DFT results

- monoclinic Li₃Ce₂MnSe₆ (lithium cerium manganese selenide) in C2/m, monoclinic: DFT-r2SCAN volume 23.2 Å³ per atom
- Sr3Mg2Au3Sn in Amm2: DFT-r2SCAN volume 26.4 Å³ per atom
- cubic V₂Si₂O₇ in Fd3̄m, cubic: r²SCAN+U volume 8.6 Å³ per atom
- monoclinic CaScPu₂O₈ (calcium scandium plutonium oxide) in P2, monoclinic: r²SCAN+U volume 13.7 Å³ per atom
- rhombohedral LaHfAs₂ (lanthanum hafnium arsenide) in R3̄m, rhombohedral: DFT-r2SCAN volume 23.9 Å³ per atom
- monoclinic CsKAgP (cesium potassium silver phosphide) in P2₁/m, monoclinic: r²SCAN+rVV10 volume 30.6 Å³ per atom
- tetragonal ordered Mg₀.₇₅Zn₀.₂₅Pt in I4/mmm, tetragonal: DFT-r2SCAN volume 15.1 Å³ per atom
- orthorhombic La₂Pd₂Sn intermetallic in Immm, orthorhombic: DFT-r2SCAN volume 24.4 Å³ per atom
- monoclinic Pd₈PtCu₂ intermetallic in C2/m, monoclinic: DFT-r2SCAN volume 14.4 Å³ per atom
- monoclinic Cs₃NpCl₆ (cesium neptunium chloride) in C2/m, monoclinic: r²SCAN+U volume 40.5 Å³ per atom
- tetragonal Cs₂RhBr₅ (cesium rhodium bromide) in I4mm, tetragonal: r²SCAN+rVV10 volume 36.5 Å³ per atom
- orthorhombic Rb₂AgAlSb₂ (rubidium silver aluminum antimonide) in Ibam, orthorhombic: r²SCAN+rVV10 volume 31.3 Å³ per atom
- TlHgSbCl6 in P-31c: r²SCAN+rVV10 volume 30.8 Å³ per atom
- triclinic Cr₃(PO₄)₂ in P1̄, triclinic: r²SCAN+U volume 11.9 Å³ per atom
- YbNi3 in R-3m: DFT-r2SCAN volume 13.8 Å³ per atom
- Rb3TiCl6 in P-1: r²SCAN+U+rVV10 volume 30.8 Å³ per atom
- tetragonal Ti₄PdAl intermetallic in P4/mmm, tetragonal: DFT-r2SCAN volume 16.2 Å³ per atom
- Sr8As5S in I-4: r²SCAN+rVV10 volume 29.3 Å³ per atom
- FeF6 in C2/c: r²SCAN+U+rVV10 volume 13.6 Å³ per atom
- PtNb4S8 in P63/mmc: DFT-r2SCAN volume 18.2 Å³ per atom
- orthorhombic CaAs₂ (calcium arsenide) in Pnma, orthorhombic: DFT-r2SCAN volume 23.1 Å³ per atom
- DyCoSn in Pnma: DFT-r2SCAN volume 20.9 Å³ per atom [expt.: volume 20.26 Å³/atom (diffraction)]
- TlLaI in R-3m: r²SCAN+rVV10 volume 37.0 Å³ per atom
- orthorhombic Ca₃RhZn₂ intermetallic in Pnma, orthorhombic: DFT-r2SCAN volume 25.5 Å³ per atom
- orthorhombic Hf₂Co₃Ga₄ intermetallic in Fmmm, orthorhombic: DFT-r2SCAN volume 14.5 Å³ per atom
- monoclinic RbNa₂In₃I₆ (rubidium sodium indium iodide) in C2/m, monoclinic: r²SCAN+rVV10 volume 39.8 Å³ per atom
- orthorhombic Zr₃Zn₃Ga₂ intermetallic in Cmcm, orthorhombic: DFT-r2SCAN volume 17.6 Å³ per atom
- ZrTi2Ni3PdAs4 in Pm: DFT-r2SCAN volume 15.7 Å³ per atom
- orthorhombic NpTeI in Pmmn, orthorhombic: r²SCAN+rVV10 volume 40.8 Å³ per atom
- triclinic Li₂Sb₄S₇ in P1̄, triclinic: r²SCAN+rVV10 volume 23.7 Å³ per atom
- monoclinic Y₂AlSiC in P2₁/m, monoclinic: DFT-r2SCAN volume 19.6 Å³ per atom
- MgNi6Zn6 in Immm: DFT-r2SCAN volume 12.8 Å³ per atom